First-principles data

Li2AgBiS4 [I-42m, no. 121] was studied in MACE-MPA-0 (machine-learned potential), where its average volume per atom equals 23.3 Å3/atom. YAu5 [P-62m, no. 189] was studied in PBEsol (remark: doubtful: the average over energy may be far from the value at the Fermi level itself, and can even change the other way), where its density of states N(E) averaged over approximately EF ± 0.2 eV equals 0.444 states/eV per atom. Ba4CaBi2O2 [P4/mmm, no. 123] was studied in HISS+SOC, where its elastic stiffness constant C44 equals 22.76 GPa, its highest phonon frequency at q = 0 for the cell used in the calculation equals 424.2 cm⁻¹, its Ba5Bi2O2–Ca5Bi2O2 mixing energy (P4/mmm endmembers as reference) equals -18.91 meV per atom, its νH equals 0.280, its polycrystalline longitudinal sound velocity equals 3.421 km/s and its transverse sound velocity vt of the polycrystalline aggregate equals 1.893 km/s. CoPdNi4 [P3m1, no. 156] (uniaxial strain ∥ [11-20]: +2.4%) was studied in HISS (remark: doubtful: the cell isn't fully relaxed), where its calculated bandgap equals 0.00 eV. ordered Mg0.5Zn0.5Y2O4 [F-43m, no. 216] was studied in PBEsol, where its me* equals 0.41 m_0. Within r2SCAN, CdAs2 [Pna21, no. 33] is found to have a G_VRH of 22.55 GPa, an E_VRH of 58.89 GPa, a νH of 0.306, a polycrystalline longitudinal sound velocity of 3.907 km/s and a transverse sound velocity vt of the polycrystalline aggregate of 2.067 km/s. MoCr7 [I4/mmm, no. 139] ((001) biaxial strain, ε = -1%) was studied in SCAN+rVV10, where its density of states N(E) averaged over approximately EF ± 0.2 eV equals 0.602 states/eV per atom, its ΔE vs. the undeformed cell equals 4.498 meV per atom and its average in-plane normal stress (+ tensile, − compressive) equals -6.221 GPa. Mn2Fe3 [C2/m, no. 12] was studied in PBEsol, where its polycrystalline longitudinal sound velocity equals 6.631 km/s, its transverse sound velocity vt of the polycrystalline aggregate equals 3.399 km/s and its Debye temperature from elastic constants equals 514.6 K. Within GW (G0W0@r2SCAN), Al4As3Bi [P-43m, no. 215] (using the Ga4As3Bi cell parameters) is found to have a calculated smallest valence-to-conduction band gap at the same k-point of 1.132 eV. Within r2SCAN, Nb6TaAl [Cmmm, no. 65] is found to have a density of states N(E) averaged over approximately EF ± 0.2 eV of 1.042 states/eV per atom. Within PET-OMat-S (machine-learned potential), ordered Mg0.5Zn0.5S0.75Se0.25 [P3m1, no. 156] is found to have an average volume per atom of 22.5 Å3/atom. rock-salt YN [Fm-3m] (+1.5% biaxial strain in the (001) plane, other dimensions held) was studied in HISS (remark: without LO-TO splitting), where its highest phonon wavenumber at q = 0 (without LO–TO splitting) equals 253 cm⁻¹. YAu2Si2 [I4/mmm, no. 139] (sheared by +6.75% between the [110] and [001] axes) was studied in PET-MAD-S 1.6 (machine-learned potential), where its lowest optical phonon frequency at Γ (imaginary shown as negative) equals 42.68 cm⁻¹. ordered Si0.75Ge0.25O2 [Cc, no. 9] was studied in r2SCAN, where its static k value equals 5.5. Experiment gives unstrained NiSi2 (Fm-3m) a volume of 13.17 Å³/atom (diffraction). fluorite-type NiSi2 ((110) biaxial strain, ε = -0.75%) was studied in HSE06, where its average volume per atom equals 12.9 Å3/atom. Experimentally, Zn2SiO4 (willemite, R-3) at ambient pressure has a band gap of 5.4 eV. Within HSEsol, Zn2SiO4 [I-42m, no. 121] (at 12 GPa) is found to have a calculated bandgap of 4.81 eV. Within HSE06, AsGaO2S [P4mm] is found to have a mass density of 4.910 g/cm³, a nearest-neighbor distance averaged over all atoms of 2.045 Å, a unit cell dimension a of 3.590 Å, a lattice parameter c of 5.477 Å and an average As-site bond length (4 nearest neighbors) of 2.125 Å. TaTi2Al4 [I4/mmm] was studied in HSE06, where its density of states N(E) averaged over approximately EF ± 0.2 eV equals 0.388 states/eV per atom. Experiment gives BaCrF6 (R-3m) a volume of 13.83 Å³/atom (diffraction). Within HSE06, BaCrF6 [R-3, no. 148] is found to have an average volume per atom of 19.1 Å3/atom. Ti3Al [Pmmn, no. 59] was studied in MEAM (force field), where its relative energy E_rel (reference: P63/mmc structure) equals 32.67 meV per atom. Within r2SCAN+rVV10, Zr3TeSe2 [R32, no. 155] is found to have an average volume per atom of 21.3 Å3/atom. LaCo4Al3 [R-3m] was studied in HSE06, where its calculated bandgap equals 0.00 eV. Within vdW-DF, NbIr2 [I4/mmm, no. 139] is found to have an average volume per atom of 16.6 Å3/atom. SrZn2O3 [Immm, no. 71] was studied in AK13, where its ε∞ (isotropic average) equals 3.899 and its n∞ (orientational average) equals 1.975. Within PBEsol, TaN [I41md] (+2.4% biaxial strain in the (001) plane, other dimensions held) is found to have a ΔE vs. the undeformed cell of 33.00 meV per atom and an average in-plane normal stress (+ tensile, − compressive) of 20.24 GPa. Rb2LaBiS4 [P2/m] was studied in HSE06, where its average volume per atom equals 29.7 Å3/atom. ordered Rb2Sn0.5Ge1.5SbBi [Cm, no. 8] was studied in PBEsol, where its bulk modulus B equals 25 GPa. Within HISS, BaPb2V6O18 [C2, no. 5] (sheared by +4.5% between the [001] and [010] axes) is found to have a calculated bandgap of 4.67 eV. Mg2Y3In [P-3m1, no. 164] was studied in WC, where its calculated bandgap equals 0.00 eV. Within PBEsol, Sr2As2O2Te3 [C2/m, no. 12] (remark: doubtful) is found to have an ε∞ (isotropic average) of 19.24 and a n∞ (orientational average) of 4.387. Within PBEsol, Pb4Ir2Pt2C3N [Fmmm, no. 69] is found to have an E_form of 0.71 eV/atom. LaBiIn2O6 [Imm2, no. 44] was studied in r2SCAN, where its lowest optical phonon frequency at Γ (imaginary shown as negative) equals -77.73 cm⁻¹, its ε∞ (isotropic average) equals 5.123 and its n∞ (orientational average) equals 2.263.